First-principles data

GGA-PBE gives Sn3GeO8 in Cmmm (-3% uniaxial strain along [001]) a longest distance from Sn to its first shell of neighbours of 2.122 Å and a mean transverse strain of 1.121 %.
GGA-PBE gives monoclinic HfNbN2 in C2/m, #12 (-1.2% axial strain in the [100] direction) a calculated band gap of 0.00 eV.
LDA gives tetragonal TeSe3 in P4/mmm, #123 (+0.8% axial strain in the [001] direction) a lowest optical phonon at the zone centre (negative if imaginary) of 62.90 cm⁻¹.
GGA-PBEsol gives Pb2HfNbO6 in Fm-3m a density of 9.605 g/cm³, a mean distance to the nearest neighbour of 2.187 Å, a lattice constant a of 8.146 Å and a mean distance from the Nb site to its 6 nearest neighbours of 2.006 Å.
GGA-PBE predicts that cubic perovskite lead metastannate has a longitudinal speed of sound in a polycrystal of 5.346 km/s, a transverse speed of sound in a polycrystal of 3.010 km/s and an elastic Debye temperature of 412.9 K.
PET-OMat-S (machine-learned potential) gives rhombohedral Ga2ScAlN4 in R3m, #160 a bulk modulus of 212 GPa.
Stillinger-Weber (force field) predicts that trigonal CdZnSSe in P3m1, #156 (under an applied pressure of 1 GPa) has a volume of 23.4 Å³ per atom.
PBE+U gives orthorhombic LiNb2VO8 in Pmmn, #59 a magnetic moment of 0.00 μB per atom.
GW (G₀W₀@PBEsol) predicts that rhombohedral ordered Sn0.125Ge0.125Si0.75 in R3m, #160 has a calculated smallest direct gap of 0.515 eV.
GGA-PBEsol predicts that beta-Ge3N4 in P63/m (-4.5% biaxial strain in the (0001) plane) has a lattice constant a of 7.729 Å, a lattice constant c of 3.185 Å, a density of 5.521 g/cm³, a mean distance to the nearest neighbour of 1.807 Å, a shortest distance from Ge to its first shell of neighbours of 1.796 Å and a longest distance from Ge to its first shell of neighbours of 1.832 Å. As measured, unstrained Ge3N4 (P63/m) has a = 8.032 Å (powder diffraction). As measured, unstrained Ge3N4 (hexagonal) has a density of 5.25 g/cm³ (powder, 298 K).
MACE-MPA-0 (machine-learned potential) gives trigonal InGaAlP3 in P3m1, #156 (remark: without LO-TO splitting) a highest zone-center phonon of 425 cm⁻¹.
rVV10 predicts that trigonal Bi5SbSe3Te3 in P3m1, #156 has a formation energy of -0.26 eV per atom.
GGA-PBE gives hexagonal TiSiC2 in P63mc, #186 (biaxial ε∥ = -2%, (0001) plane) a lowest optical phonon at the zone centre (negative if imaginary) of 86.20 cm⁻¹.
CHGNet 0.3.0 (machine-learned potential) predicts that tetragonal ordered In0.5Ga0.5Te in I4/mcm, #140 ((001)-plane biaxial strain: +3.6%, cell clamped out of plane) (remark: without LO-TO splitting) has a highest zone-center phonon of 162 cm⁻¹.
LDA predicts that 2H-tungsten telluride has a bulk modulus of 54 GPa.
PBE+rVV10L predicts that trigonal NbSnS3Se in P3m1, #156 (remark: doubtful: it includes the strain energy of another functional's geometry) has a formation energy of -0.67 eV per atom.
PET-OMat-S (machine-learned potential) gives tetragonal Ru8CuAl7 in I4/mmm, #139 (biaxial ε∥ = +1%, (001) plane) a volume of 13.6 Å³ per atom.
r²SCAN gives tetragonal potassium hexachlorostannate(IV) (+3% strain along [001], no Poisson relaxation) a calculated band gap of 3.36 eV.
GGA-PBEsol predicts that orthorhombic dicobalt phosphide in Pnma, #62 (biaxial ε∥ = -1.2%, (100) plane) (remark: doubtful) has a density of states within about 0.4 eV of the Fermi level of 0.959 states/eV per atom.
GGA-PBEsol gives monoclinic CrBiMoSb3 in Pm, #6 (+2.4% strain along [100], no Poisson relaxation) a density of states within about 0.2 eV of the Fermi level of 0.804 states/eV per atom, a spin polarisation near the Fermi level of -16.03 %, a largest spin moment on one atom of 3.044 μB, an energy relative to the unstrained cell of 4.164 meV/atom and a uniaxial stress, positive in tension of 2.641 GPa.
GLLB-SC predicts that an atomically thin sheet of ordered InSe0.75S0.25 has a hole mass (harmonic mean over directions) of 4.510 m_e.
SevenNet-0 (machine-learned potential) gives Ni4GeSi in Pmn21 a volume of 11.4 Å³ per atom.
GGA-PBE predicts that trigonal LN (+0.8% axial strain in the [11-20] direction) (remark: without LO-TO splitting) has a highest zone-center phonon of 857 cm⁻¹. Measurements on unstrained LiNbO3 (R-3) find a highest zone-centre phonon of 738 cm⁻¹ (powder, Raman scattering).
GGA-PBEsol predicts that orthorhombic MgZn2Te3 in Imm2, #44 ((001)-plane biaxial strain: +3%, cell clamped out of plane) has an electron effective mass of 0.10 electron masses.
LDA predicts that orthorhombic ZrNb2N3 in Immm, #71 (biaxial ε∥ = +1%, (001) plane) has a density of states within about 0.2 eV of the Fermi level of 0.369 states/eV per atom.
GGA-PBE predicts that rhombohedral Li2ZrTeO6 in R3, #146 has a lattice constant a of 5.223 Å, a lattice constant c of 14.02 Å, a density of 4.942 g/cm³ and a mean distance to the nearest neighbour of 1.972 Å. As measured, it has a = 5.173, c = 13.851 Å (diffraction).
GLLB-SC gives HfZrTi2O8 in Cm (+2.25% shear strain between [010] and [100]) (remark: doubtful) an electron effective mass of 2.88 electron masses.
r²SCAN gives Mg4TeSeS2 in Cm a density of 2.943 g/cm³, a mean distance to the nearest neighbour of 2.512 Å, a lattice constant a of 15.34 Å, a lattice constant b of 4.216 Å, a lattice constant c of 7.258 Å and a β of the conventional cell of 117.8 °.
GGA-PBE gives FePtNi6 in Pmm2 a magnetic moment of 0.88 μB per atom.
GGA-PBE predicts that orthorhombic tantala in Cmmm, #65 has a lattice constant a of 3.871 Å, a lattice constant b of 13.15 Å, a lattice constant c of 3.891 Å, a density of 7.410 g/cm³ and a mean distance to the nearest neighbour of 1.949 Å. In experiments on Ta2O5 (orthorhombic), the density is 8 g/cm³.
GGA-PBEsol gives orthorhombic ordered GaTe0.5S0.5 in Ima2, #46 a formation energy of -0.32 eV per atom.
GGA-PBE gives anti-CdI2-type dititanium oxide (biaxial ε∥ = -3%, (0001) plane) a volume of 11.8 Å³ per atom.